First-principles data

- Ga1 Se1 Te1 Tl1(100) in P4/mbm, No. 127, 4.2 Å thick: HSE06@PBE E_vac − E_CBM 4.3 eV
- CoCu5 in R-3m, neutral Cu-on-Co antisite, 24-atom cell, Cu-rich: DFT (PBEsol) formation enthalpy 2.6 eV
- C1 N2 Zr3 in P-1, No. 2, Si on the C site (Si_C), 1 in every 4 substituted: DFT (PBEsol) (remark: doubtful: it includes the strain energy of another functional's geometry) substitution energy 3.5 eV
- gallium aluminum nitride Ga3AlN4 in P-43m, No. 215, neutral Ga-on-Al antisite defect (Ga_Al), relative to the pure elements, supercell of 32 atoms: PBE+D3(BJ) (remark: doubtful: it includes the strain energy of another functional's geometry) formation enthalpy 1.8 eV
- intermetallic Ni2In3 in P-3m1, No. 164: MACE-MPA-0 (machine-learned potential) volume 18 A^3/atom [experimental value: volume 17.65 Å³/atom (diffraction)]
- scandium gallium aluminum oxide Sc2GaAlO6 in R3, No. 146: DFT (PBE) enthalpy of formation -2.9 eV per atom
- reidite (ZrSiO4) in I41/a, neutral Zr vacancy, 24-atom cell, from the pure elements: SevenNet-l3i5+D3(BJ) (machine-learned potential) formation enthalpy 16.4 eV
- intermetallic PdNi(11-20) in P-6m2, No. 187, 9.3 Å thick: DFT (r2SCAN) work function φ 4.5 eV
- cesium silver gallium fluoride Cs2AgGaF6 in Fm-3m, No. 225, (110) face, 6.4 Å thick: PBE+D3 E_vac − E_CBM 3.6 eV
- HfSnO4 in Cmmm, (100) surface, 13.4 Å film: DFT (r2SCAN) surface energy σ 1.2 J/m2
- aluminum indium selenide AlIn3Se4 in P1, No. 1, isolated sheet, 2 layers thick: r2SCAN+D3(BJ) energy of cleavage 0.4 J/m2
- titania (TiO2) in P3_121, No. 152, (10-11) face, 3.9 Å thick: DFT (PBEsol) ionization energy 7.5 eV [experimental value: TiO2 (anatase, I41/amd): ionisation energy 7.3 eV (valence band maximum relative to vacuum)]